{"compound": "Si3Ge5", "space_group": "P-43m", "method": "PBEsol", "cell volume per atom [Å³/atom]": 21.6}
{"compound": "CdTe", "system": "arsenic substituting for tellurium, 1 in 16", "method": "PBE+D3", "substitution energy [eV]": 1.50}
{"compound": "AgBa3N", "space_group": "P63/mmc", "method": "PET-OMAD-S (machine-learned potential)", "cell volume per atom [Å³/atom]": 33.7}
{"compound": "Ti2N2FBr", "space_group": "Pmm2", "system": "sheet, 2 layers", "method": "PBEsol", "remark": "doubtful", "CBM depth below vacuum [eV]": 6.34}
{"compound": "Nb2W3Mo2(100)", "space_group": "No. 12", "system": "14.8 Å film", "method": "PBEsol", "electronic DOS in a window of about ±0.2 eV centered on the Fermi energy [states/eV per atom]": 0.696}
{"compound": "HgZnSeTe", "space_group": "R3m", "method": "PET-MAD-S 1.6+D3(BJ) (machine-learned potential)", "remark": "without LO-TO splitting", "highest-frequency Γ mode without LO–TO splitting [cm⁻¹]": 180}
{"compound": "AlInN2", "space_group": "No. 123", "method": "r2SCAN+D3(BJ)", "excess enthalpy over a mechanical mixture of Fm-3m AlN and Fm-3m InN [meV atom⁻¹]": 329.7}
{"compound": "Mo2S3Se", "space_group": "P-3m1", "system": "neutral Se-on-S antisite (site 2 of 3), 36-atom cell", "measured": "Mo2S3Se (alloy, P63/mmc): optical gap 1.79 eV (1 layer, photoluminescence)", "method": "HSE06@PBE", "theoretical maximum gap around the Fermi energy [eV]": 1.052, "theoretical gap between the highest occupied and lowest unoccupied levels [eV]": 1.052}
{"compound": "ScIrAs", "space_group": "No. 157", "system": "neutral nitrogen interstitial defect, 27-atom cell", "method": "r2SCAN", "electronic DOS in a window of about ±0.4 eV centered on the Fermi energy [states/eV per atom]": 0.393}
{"compound": "Sr2FeH6", "space_group": "No. 225", "method": "HSE06", "theoretical E_gap [eV]": 3.75}
{"compound": "BaAgAs(11-20)", "space_group": "No. 194", "system": "9.1 Å film", "method": "HSE06+D3(BJ)", "theoretical smallest valence-to-conduction band gap at the same k-point [eV]": 0.973}
{"compound": "ZrTiCoSi2", "space_group": "No. 119", "system": "hafnium substituting for zirconium, 1 in 5", "method": "PBEsol", "substitution energy [eV]": 0.32}
{"compound": "GeSi3(11-20)", "space_group": "No. 156", "system": "5.8 Å film, hydrogen-capped", "method": "HSE06@PBE", "theoretical E_gap [eV]": 2.84}
{"compound": "Sn2Si3C2Ge3(11-20)", "space_group": "No. 160", "system": "7.5 Å film", "method": "r2SCAN", "mean distance to the closest neighbouring atom [Å]": 2.135, "film thickness t from the outermost nuclear positions [Å]": 7.471, "separation of the closest pair of atoms [Å]": 1.781}
{"compound": "Ag2MgC2O6", "space_group": "P-1", "method": "PBEsol", "cell volume per atom [Å³/atom]": 10.9}
{"compound": "MgZnO2", "space_group": "No. 115", "system": "neutral vacancy on the zinc sublattice, 32-atom cell, from the pure elements", "method": "PBE", "remark": "doubtful: it includes the strain energy of another functional's geometry", "E_f [eV]": 6.11}
{"compound": "α-Ga4GeO8", "space_group": "No. 12", "method": "SCAN", "theoretical maximum gap around the Fermi energy [eV]": 2.514, "theoretical gap between the highest occupied and lowest unoccupied levels [eV]": 2.514}
{"compound": "HfGa2-type TiAl2", "measured": "TiAl2 (Cmmm): volume 16.09 Å³/atom (diffraction)", "method": "EAM (force field)", "cell volume per atom [Å³/atom]": 16.6}
{"compound": "chalcopyrite MgSiAs2(110)", "space_group": "No. 122", "system": "6.3 Å film", "method": "HSEsol", "ionization potential (IP) [eV]": 5.53}
{"compound": "In3Al2P5(100)", "space_group": "No. 119", "system": "6.1 Å film", "method": "r2SCAN", "remark": "doubtful: it includes the strain energy of another functional's geometry", "E_surf [J/m2]": 0.89}
{"compound": "TiTaSi4(010)", "space_group": "No. 38", "system": "7.1 Å film", "method": "PBEsol", "E_surf [J/m2]": 2.02}
{"compound": "TiTaNbAl9", "space_group": "No. 8", "method": "PBEsol", "cell volume per atom [Å³/atom]": 15.7}
{"compound": "rutile VO2", "space_group": "No. 136", "system": "neutral vacancy on the vanadium sublattice, 24-atom cell", "method": "RPBE+U", "remark": "doubtful", "electronic DOS in a window of about ±0.4 eV centered on the Fermi energy [states/eV per atom]": 0.359}
{"compound": "PtInGa(110)", "space_group": "No. 216", "system": "8.8 Å film", "method": "WC", "remark": "doubtful", "electronic DOS in a window of about ±0.2 eV centered on the Fermi energy [states/eV per atom]": 0.423}